crystal; space group; case; functional; remark; result; expt.
orthorhombic Pd3In2As(100) surface; Cmc21, orthorhombic; 5.8 Å film; DFT (PBEsol); -; "⟨d_NN⟩ 2.534 angstrom; minimum nearest-neighbour distance 2.448 angstrom"; -
LaAc; P4/mmm; -; r2SCAN meta-GGA; -; "volumetric mass density 7.355 g/cc; ⟨d_NN⟩ 3.861 angstrom; average nearest-neighbor distance around Ac (CN = 12) 3.881 angstrom; average nearest-neighbor distance around La (CN = 12) 3.881 angstrom"; -
tetragonal SrPdSi3; I4mm, tetragonal; Sn_Si defect (5-fold site), 1 in 27; r2SCAN+SOC; doubtful: it includes the strain energy of another functional's geometry; substitutional energy 0.24 eV; -
orthorhombic HgS; Cmc21, orthorhombic; -; SOGGA; -; atomic volume 25.2 Å^3/atom; HgS (F-43m): volume = 25.05 Å³/atom (diffraction)
rhombohedral Sr3Bi2; R-3c, rhombohedral; -; HSE06 hybrid DFT; -; "unit cell dimension a 8.570 angstrom; c lattice constant 21.85 angstrom; volumetric mass density 4.881 g/cc; ⟨d_NN⟩ 3.325 angstrom; minimum nearest-neighbour distance 3.325 angstrom"; -
tetragonal HfZr4C4N(110) surface; I4/mmm, tetragonal; 7.0 Å film; HSE06 hybrid DFT; doubtful; WF 3.39 eV; -
tetragonal ordered Sr0.5Ca0.5Si2(100) surface; I-4m2, tetragonal; 8.6 Å film; HSE03+SOC; -; DOS within ~0.2 eV of E_F 0.297 states/eV per atom; -
Mg6MnGa2; P-62m; (10-10) surface, 13.9 Å film; MS1; "not the ground state; doubtful: it includes the strain energy of another functional's geometry"; surface energy γ 0.73 J/m²; -
Zr3SnN; Cmcm; (100) surface, 3.4 Å film; r2SCAN meta-GGA; -; "⟨d_NN⟩ 2.269 angstrom; slab thickness between the outermost nuclei 2.240 angstrom; minimum nearest-neighbour distance 2.022 angstrom"; -
Sc4FeCo3; -; (100) film, about 9 Å thick ({110} on the underlying cubic axes), with Ru for the outermost Co; DFT (PBEsol); -; "⟨d_NN⟩ 2.637 angstrom; geometric thickness (center to center of the outermost atoms) 6.729 angstrom; distance from a substituent to the closest unsubstituted atom of the slab 2.606 angstrom"; -
orthorhombic WMo2Pt; Amm2, orthorhombic; Ta_Mo defect (site 2 of 3), 1 in 16; r2SCAN meta-GGA; -; DOS within ~0.4 eV of E_F 0.791 states/eV per atom; -
cubic ordered W0.5Mo0.5(111) surface; Fd-3m, cubic; 7.3 Å film; r2SCAN meta-GGA; -; "⟨d_NN⟩ 2.580 angstrom; slab thickness between the outermost nuclei 5.860 angstrom; minimum nearest-neighbour distance 2.498 angstrom"; -